compound	space group	system	experiment	method	remark	calculated lowest direct bandgap [eV]
orthorhombic tridymite (SiO2)	C222_1	+1.5% biaxial (001) strain at constant perpendicular cell length	unstrained SiO2 (P42/mnm): optical gap = 8.75 eV (single crystal, 290 K, optical absorption threshold)	HSE06@PBE	-	7.360
monoclinic Ga3PAs2	Cc	under biaxial strain of +2.25% in the (010) plane	-	r2SCAN meta-GGA	-	0.946
orthorhombic ordered In0.5Al0.5P	Pmc2_1	-	In0.5Al0.5P (alloy, F-43m): smallest direct gap = 2.69 eV (film, 5 K)	HSE06@PBE	-	2.442
10H-SiC	P3m1	uniaxial strain ∥ [0001]: +1%	unstrained SiC (3C, F-43m): smallest direct gap = 6.0 eV (298 K)	HSE06@PBE	-	4.168
monoclinic In2Ga3P3As2	Cm	under biaxial strain of -2.25% in the (100) plane	-	DFT (PBE)	-	0.564
trigonal YScInN3	P3m1	-	-	HSE06 hybrid DFT	-	3.118
monoclinic NaOH	-	-	-	GW (G0W0@PBE)	-	5.866
rhombohedral HfSSe	R3m	-	-	HSE06@PBE	-	1.154
orthorhombic ordered AlP0.5As0.5	Pmn2_1	-	-	GW (G0W0@PBEsol)	-	2.015
rhombohedral ZnCdSn2O6	R3	+3.6% [0001] uniaxial strain, lateral dimensions fixed	-	HSE06@PBE	-	2.606
rhombohedral ordered AlP0.6Sb0.4	R3m	lattice fixed to that of Al5P3As2	-	r2SCAN meta-GGA	doubtful: the gap is so narrow that the bands may be crossed or inverted	0.893
monoclinic ordered BiI0.5Br0.5	Cm	-	BiI0.5Br0.5 (alloy, C2/m): band gap = 0.1 eV (77 K, laser ARPES on cleaved)	HSE06@PBE	-	0.832
cubic TlO4Cl	F-43m	under biaxial strain of +2.25% in the (110) plane	-	revPBE	-	4.638
trigonal LaScO3	P3m1	-	LaScO3 (Pnma): band gap = 6.0 eV (onset of optical conductivity)	GW (G0W0@PBE)	-	5.635
trigonal GaYN2	P3m1	-	-	DFT (PBE)	-	0.983
wurtzite CdS	P63mc	+0.75% biaxial strain in the (0001) plane	unstrained CdS (P63mc): band gap = 2.4 eV (295 K)	PBE+D3(BJ)	-	1.054
rhombohedral BaSrTi2O6	R3m	-	BaSrTi2O6 (alloy, Pm-3m): smallest direct gap = 3.96 eV (film, optical transmittance)	HSEsol	-	3.511
orthorhombic Ba3SrZr2O8	Amm2	uniaxial strain ∥ [001]: -1.5%	-	HSE06@PBE	-	5.023
hexagonal ordered Ge1.5Sn1.5N4	P-6	-	-	HSE06@PBE	-	1.739
Hf3ZrS6Se2	Cm	-	-	PBE0@PBE	-	1.998
CuInP2Se6	-	2D form	-	HSE06 hybrid DFT	-	1.634
rhombohedral GeSi13	R3m	uniaxial strain ∥ [1-100]: -3%	-	GFN1-xTB (tight binding)	-	0.946
monoclinic ordered Si0.5Ge0.5	Cm	-	-	HSE03	-	1.474
half-Heusler ScNiSb	-	-	-	DFT (PBE)	-	1.249
orthorhombic ordered Ge0.5Si0.5O2	Cmmm	under biaxial strain of +3% in the (001) plane	-	GW (G0W0@PBEsol)	-	5.132
rhombohedral InAlO3	R-3c	lattice fixed to that of LaAlO3	-	DFT (PBE)	-	1.420
tetragonal InGaAl2N4	P-42m	+1% biaxial (001) strain at constant perpendicular cell length	-	r²SCAN+D3(BJ)	-	2.328
tetragonal Cd4TeSe2S	P-42m	-	-	DFT (PBEsol)	-	0.433
hexagonal BN	P-6m2	P = 8 GPa	BN (hexagonal (h-BN), P63/mmc): smallest direct gap = 6.45 eV (film, doped, 300 K, photocurrent excitation spectroscopy)	HSE06@PBE	-	5.628
Sc3InGaN5	I4mm	-0.5% uniaxial strain along [001]	-	DFT (PBEsol)	-	0.414
tetragonal TlGaTe2	I4/mcm	uniaxial strain ∥ [001]: -4.5%	-	HSE06@PBE	-	0.551
cubic ZnCdRh4O8	F-43m	-	-	HSE06@PBE	-	2.395